First-principles data

1. α-Zr₂N₂S, -1.2% biaxial strain in the (11-20) plane: GGA-PBEsol (remark: without LO-TO splitting) highest optical phonon frequency at Γ 598 cm⁻¹
2. InP, -3% uniaxial strain along [110], other dimensions held: Vashishta (force field) (remark: without LO-TO splitting) highest optical phonon frequency at Γ 344 cm⁻¹ [experimental value: unstrained InP (zinc blende (B3), F-43m): highest zone-centre phonon 306.9 cm⁻¹ (confocal micro-Raman)]
3. As₂Se₃, two-dimensional structure: PET-MAD-S 1.6 (machine-learned potential) (remark: doubtful: it relaxed to a cell whose proportions differ from the given one's by over 8%; without LO-TO splitting) highest optical phonon frequency at Γ 285 cm⁻¹
4. NbSSe (No. 186): PBE+D3(BJ) (remark: without LO-TO splitting) highest optical phonon frequency at Γ 374 cm⁻¹